DFT results

compound; symmetry; system; expt.; functional; remark; result
manganese(II) dicyanamide; No. 136; B atom occupying a C lattice site, 6.25% B; -; hybrid DFT (HSE06); not the ground state; "computed largest gap near E_F 3.047 eV; computed HOMO-LUMO gap 3.047 eV; net μ_spin per cell 19 μB; maximum spin magnetic moment on a single atom 4.426 μB"
Ga7AlP8; No. 6; neutral P vacancy (site 3 of 6), 32-atom cell; -; DFT (LDA); -; "computed largest gap near E_F 0.736 eV; computed HOMO-LUMO gap 0.000 eV"
arsenic tritelluride; -; Cl atom occupying a Te lattice site (3-fold site) in a sheet, 8.33% Cl; -; hybrid DFT (HSE06); doubtful; "computed largest gap near E_F 0.652 eV; net μ_spin per cell 0.500 μB; maximum spin magnetic moment on a single atom 0.096 μB"
β-gallium(III) oxide; -; -; band gap = 4.7 eV (beta (monoclinic), XPS O 1s energy loss); DFT (LDA); -; "computed largest gap near E_F 2.264 eV; computed HOMO-LUMO gap 2.264 eV"
SiO2; C2/m; -; SiO2 (phase not stated): band gap = 8.6 eV (bulk); DSH; -; "computed largest gap near E_F 11.21 eV; computed HOMO-LUMO gap 11.21 eV"
Sr3IrO6; No. 14; -; -; r²SCAN+D3(BJ)-ATM; not the ground state; "computed largest gap near E_F 0.524 eV; computed HOMO-LUMO gap 0.524 eV"
Ba3W2O9; No. 167; Rb atom occupying a Ba lattice site, 1 in 6; -; DD-RSH-CAM; doubtful; computed largest gap near E_F 4.525 eV
Cs5CuO2Te; No. 123; Zn atom occupying a Cu lattice site, 1 in 4; -; PBE0; -; "computed largest gap near E_F 1.459 eV; maximum spin magnetic moment on a single atom 0.037 μB"